Computed values

With PBEsol+D3, we obtain for the neutral Zn vacancy (V_Zn) (site 6 of 7) in CdZn₇O₈ (P3m1, No. 156) (64-atom cell) (remark: doubtful: the moment doesn't fit the electron count, so bands are partly filled on this k-mesh) a calculated widest gap near the Fermi level of 0.320 eV and a calculated gap between filled and empty levels of 0.000 eV.

With DFT (r2SCAN), we obtain for Te substituting for Ge in rutile GeO2 (P42/mnm) (12.5% Te) a calculated widest gap near the Fermi level of 0.961 eV and a calculated gap between filled and empty levels of 0.961 eV. When undoped GeO2 (rutile, P42/mnm) is measured, the band gap is 4.68 eV (10 K, optical absorption).

Calculations on kesterite copper zinc tin sulphide with mBJ yield a calculated widest gap near the Fermi level of 0.793 eV and a calculated gap between filled and empty levels of 0.793 eV.

With DFT (LDA), we obtain for TlCuZrSe₃ (Cmcm, No. 63) a calculated widest gap near the Fermi level of 0.228 eV and a calculated gap between filled and empty levels of 0.228 eV.

Calculations on Cd3HgS3Se (Cm) with hybrid DFT (HSE06) yield a calculated widest gap near the Fermi level of 1.422 eV and a calculated gap between filled and empty levels of 1.422 eV.

With DFT (r2SCAN), we obtain for a neutral native Sr interstitial (Srᵢ) in LiSrCrF₆ (P312, No. 149) (27-atom cell) a calculated widest gap near the Fermi level of 1.069 eV and a calculated gap between filled and empty levels of 0.919 eV.

Calculations on a neutral H interstitial (Hᵢ) in Mg₃MnN₃ (P3̄, No. 147) (42-atom cell) with PBE0 yield a calculated widest gap near the Fermi level of 2.042 eV, a calculated gap between filled and empty levels of 2.042 eV, a net spin moment of the cell of 1 μB and a largest spin moment on one atom of 2.296 μB.

Calculations on muriate of potash with hybrid DFT (HSE06) yield a calculated widest gap near the Fermi level of 6.439 eV and a calculated gap between filled and empty levels of 6.439 eV. In experiments on KCl (Fm-3m), the band gap is 8.7 eV.

Calculations on I at the S position (I_S) (4-fold site) in chalcostibite copper antimony disulphide (6.25% I) with hybrid DFT (HSE06) yield a calculated widest gap near the Fermi level of 0.652 eV and a calculated gap between filled and empty levels of 0.000 eV. When CuSbS2 (Pnma) is measured, the optical gap is 1.5 eV (surface oxidised to antimony oxide, optical measurements).

With hybrid DFT (HSE06), we obtain for Li2VGeO5 (P4/nmm) (remark: doubtful) a calculated widest gap near the Fermi level of 3.501 eV.

Calculations on the neutral Nb vacancy (V_Nb) in La₃NbO₇ (Cmcm, No. 63) (44-atom cell) with hybrid DFT (HSE06) yield a calculated widest gap near the Fermi level of 2.065 eV, a calculated gap between filled and empty levels of 0.000 eV, a net spin moment of the cell of 5 μB and a largest spin moment on one atom of 0.877 μB. Experiment gives undoped La3NbO7 (phase not stated) a band gap of 3.9 eV (powder).

With hybrid DFT (HSE06), we obtain for the neutral S vacancy (V_S) (next to 2 Cd, 1 Mg and 1 Zn) in MgCdZnS₃ (Cm, No. 8) (36-atom cell) a calculated widest gap near the Fermi level of 2.838 eV and a calculated gap between filled and empty levels of 2.838 eV.

With hybrid DFT (HSE06), we obtain for Cd₃Hg₃SeTe₅ (P3m1, No. 156) a calculated widest gap near the Fermi level of 0.284 eV and a calculated gap between filled and empty levels of 0.284 eV.

With hybrid DFT (HSE06), we obtain for Na₃Sr₃La₃O₂F₁₆ (P1, No. 1) (middle pair) a calculated widest gap near the Fermi level of 3.909 eV, a calculated gap between filled and empty levels of 3.439 eV, a net spin moment of the cell of 2 μB, a largest spin moment on one atom of 0.916 μB and an interaction energy of the pair (negative for attraction) of 0.005 eV.

Calculations on Zr substituting for Ga in wolframite-type GaTaO4 (P2/c) (12.5% Zr) with DFT (PBEsol) yield a calculated widest gap near the Fermi level of 3.427 eV and a calculated gap between filled and empty levels of 0.000 eV. Measurements on undoped GaTaO4 (P2/c) find a band gap of 4.61 eV (powder, diffuse reflectance).

With hybrid DFT (HSE06), we obtain for S at the Br position (S_Br) in Tl₅Te₂Br (I4/mcm, No. 140) (1 in 4) a calculated widest gap near the Fermi level of 0.757 eV and a calculated gap between filled and empty levels of 0.000 eV.